Calculated properties

DFT (PBE) gives HfV₂O₆ (C222) (-1% (100) biaxial strain) a longest O–neighbour distance in the first coordination sphere of 1.946 Å and a strain component in the direction normal to (100) of 1.321 %.
DFT (PBE) gives ZrPb₂O₆ (C222) a density of 4.178 g/cc, an average nearest-neighbor distance of 2.007 Å, a cell parameter a of 6.329 Å, a lattice constant b of 10.99 Å, a cell length c of 6.876 Å and a mean Pb-site bond distance (CN = 4) of 2.073 Å.
r2SCAN+rVV10 gives GeBiSb₃S₇ (P3m1) (remark: doubtful: it includes the strain energy of another functional's geometry) a ΔE_f of -0.3 eV atom⁻¹.
PBE+D3(BJ) predicts that PtZnSb₃ (I4mm) has a near-Fermi-level density of states (DOS, window half-width ≈ 0.2 eV) of 0.512 states/eV per atom.
DFT (PBEsol) gives HgZn₂O₃ (R3) (+2.4% (0001) biaxial strain) a mean atomic volume of 14 Å³ per atom.
SCAN predicts that Cr₄CN₃ (Pm-3m) (remark: not the ground state) has a net magnetic moment μ of 1.3 μ_B/atom.
DFT (PBEsol) gives Li₂TaNbO₆ (R3) (+0.75% (11-20) biaxial strain) a mean atomic volume of 11 Å³ per atom.
DFT (LDA) predicts that ZrAg5 (F-43m) has a calculated bandgap energy of 0.0 eV.
hybrid DFT (HSE06) predicts that ε-InSe has a calculated bandgap energy of 0.9 eV. As measured, it has a band gap of 1.31 eV (4 K, near-band-edge photoluminescence peak).
DFT (PBE) predicts that Ga3AlAsSb3 (P3m1) (-2% biaxial strain in the (10-10) plane) has a near-Fermi-level density of states (DOS, window half-width ≈ 0.2 eV) of 0.040 states/eV per atom, an E_strain of 7.999 meV per atom and a mean biaxial stress (tension positive) of -2.237 GPa.
SCAN gives a 2D form of BiSbS₃ a hole conductivity effective mass (directional harmonic mean) of 1.239 m₀.
DFT (r2SCAN) gives RuPtInSb (Cm) (+1.2% (001) biaxial strain) a cell parameter a of 13.11 Å, a lattice constant b of 4.330 Å, a cell length c of 5.550 Å, a density of 11.28 g/cc, an average nearest-neighbor distance of 2.697 Å and a shortest bond length from In to its first coordination sphere of 2.689 Å.
SCAN predicts that Ta₂NbMoC₂ (P3m1) has a near-Fermi-level density of states (DOS, window half-width ≈ 0.2 eV) of 0.333 states/eV per atom.
DFT (r2SCAN) gives GaVC₂ (P3m1) (remark: doubtful: it relaxed to a cell whose proportions differ from the given one's by over 8%) a mean atomic volume of 12 Å³ per atom.
DFT (PBEsol) gives HgZnSSe (P3m1) (-2.4% biaxial strain in the (10-10) plane) a cell length c of 19.73 Å, a density of 6.686 g/cc, an average nearest-neighbor distance of 2.436 Å, a shortest bond length from Se to its first coordination sphere of 2.421 Å, a longest Se–neighbour distance in the first coordination sphere of 2.605 Å and a strain component in the direction normal to (10-10) of 2.731 %.
revTPSS gives α-LiBO₂ a mean atomic volume of 9 Å³ per atom. Experiment gives it a volume of 9.26 Å³/atom (diffraction).
rVV10 predicts that HfTi₃CN₃ (Amm2) (remark: doubtful: it includes the strain energy of another functional's geometry) has a ΔE_f of -1.5 eV atom⁻¹.
DFT (PBEsol) gives Cd₂ZnS₃ (C2) a calculated bandgap energy of 1.2 eV.
mBJ gives Sr₂HfPbO₆ (Fm-3m) (P = 4.5 GPa) a hole conductivity effective mass (directional harmonic mean) of 0.695 m₀.
DFT (r2SCAN) predicts that CaPb₂ (P6₃/mmc) (-2% (0001) biaxial strain) has a mean atomic volume of 31 Å³ per atom.
PET-OMat-S (machine-learned potential) predicts that LaLuO₃ (P3m1) (uniaxial [11-20] strain of +0.75%) has an E_strain of -0.122 meV per atom and a uniaxial stress (tension positive) of -0.306 GPa.
AM05 predicts that BaZrPI (R3m) (remark: doubtful) has a near-Fermi-level density of states (DOS, window half-width ≈ 0.2 eV) of 0.370 states/eV per atom.
DFT (PBEsol) gives tetragonal perovskite PbTiO₃ (-1% (001) biaxial strain) a mean atomic volume of 13 Å³ per atom. In the lab, unstrained PbTiO3 (P4mm) shows a volume of 12.68 Å³/atom (298 K, diffraction).
DFT (PBE) predicts that hexagonal V₅Si₃ has a spin polarization near E_F of 1.04 % and a largest atomic spin magnetic moment of 0.261 μ_B.
DFT (PBE) predicts that Au₃Pd₄Sn₂ (P-3m1) (remark: doubtful) has a near-Fermi-level density of states (DOS, window half-width ≈ 0.2 eV) of 0.703 states/eV per atom.
HSE06@PBE gives Ga2BAl3N6 (P31m) (-2% biaxial strain in the (0001) plane) a calculated bandgap energy of 5.0 eV.
r2SCAN+rVV10 gives a 2D form of PbI₂ an E_vac − E_VBM of 6.7 eV.
HSE06@PBE predicts that ordered MoSe₀.₅Te₁.₅ (P3m1) (+2.4% biaxial strain in (0001), no Poisson relaxation) has a calculated E_g^dir of 1.157 eV.
GFN1-xTB (tight binding) predicts that In₄GaAlN₆ (P3m1) has an elastic modulus C44 of 26.81 GPa, a ν (Hill average) of 0.328, an estimated Vickers hardness (empirical correlation) of 4.847 GPa, a longitudinal sound speed in the polycrystalline material of 4.732 km s⁻¹, a shear sound speed (polycrystalline) of 2.393 km s⁻¹ and a Debye temperature Θ_D from the average sound velocity of 318.3 K.
DFT (PBE) predicts that WTeO₆ (P4mm) has a mean atomic volume of 14 Å³ per atom.
DFT (PBEsol) gives MgCd₂SeTe₂ (P3m1) (uniaxial [1-100] strain of -1.6%) a calculated E_g^dir of 0.756 eV.
DFT (PBEsol) gives ordered Na₀.₄Li₀.₆F (I4/mmm) (-3% (001) biaxial strain) a strain component in the direction normal to (001) of 1.657 %.